formula  space group  case  theory  remark  result  lab value
hexagonal GaNiO<sub>3</sub>  P6<sub>3</sub>/mmc, #194  -  optB86b-vdW  -  mean atomic volume 10 Å^3/atom  -
InAlPSb  R3m  on the lattice of InGaPSb  PBEsol  -  wavenumber of the lowest-lying optical phonon at the Brillouin zone centre (negative if imaginary) 29.73 cm^-1  -
Zr4Ta4AgAu3  I4mm  -  r2SCAN  -  density 12.90 g/cm^3; ⟨d<sub>NN</sub>⟩ 2.859 Å; a 4.902 Å; c 19.15 Å; mean interatomic distance between silver and its 14 nearest neighbouring atoms 3.106 Å; mean interatomic distance between gold and its 14 nearest neighbouring atoms 3.101 Å  -
CsMg3ZnPAs2  Pmm2  -  r2SCAN  -  m<sub>e</sub>* 0.29 m_0  -
Hf2TaSe4Te2  C2/m  -  r2SCAN+D3(BJ)  without LO-TO splitting  ω<sub>max</sub>(Γ) 225 cm^-1  -
Ti3MnFe2  P4/mmm  at 2 GPa  r2SCAN  -  mean atomic volume 13 Å^3/atom  -
tetragonal Sn<sub>4</sub>Sr  I4/mmm, #139  -  HSE06  -  computed bandgap energy 0.0 eV  Sn4Sr (Cmcm): band gap = 0 eV (a metal, no gap)
monoclinic LiNa<sub>5</sub>O<sub>6</sub>  Cm, #8  -  r2SCAN+D3(BJ)  doubtful: it includes the strain energy of another functional's geometry  excess enthalpy over a mechanical mixture of C2/m LiO and C2/m NaO 9.730 meV per atom  -
cubic NiCo  Pm-3m, #221  -  r2SCAN  -  enthalpy of formation 0.1 eV/atom  -
orthorhombic HfSc<sub>2</sub>S<sub>4</sub>  Cmmm, #65  -  rVV10  -  enthalpy of formation -1.9 eV/atom  -
monoclinic TaCsOCl<sub>4</sub>  C2, #5  -  PBEsol  -  bulk modulus B 11 GPa  -
HgPbS2  P-4m2  at 1 GPa  HSE06  -  computed minimum direct band gap 1.644 eV  -
orthorhombic ScLi<sub>2</sub>F<sub>5</sub>  Immm, #71  6 GPa  r2SCAN  -  computed minimum direct band gap 7.070 eV  -
trigonal PtRbO<sub>6</sub>Cl  P312, #149  +1% strain along [0001], no Poisson relaxation  r2SCAN0+SOC  -  computed bandgap energy 4.4 eV  -
tetragonal ordered AlAs<sub>0.5</sub>Sb<sub>0.5</sub>  P-4m2, #115  +2.4% (001) biaxial strain  r2SCAN  -  mean atomic volume 27 Å^3/atom  -
rhombohedral ZrAg<sub>2</sub>Cl<sub>6</sub>  R-3, #148  -  MGGAC  doubtful  m<sub>e</sub>* 1.94 m_0  -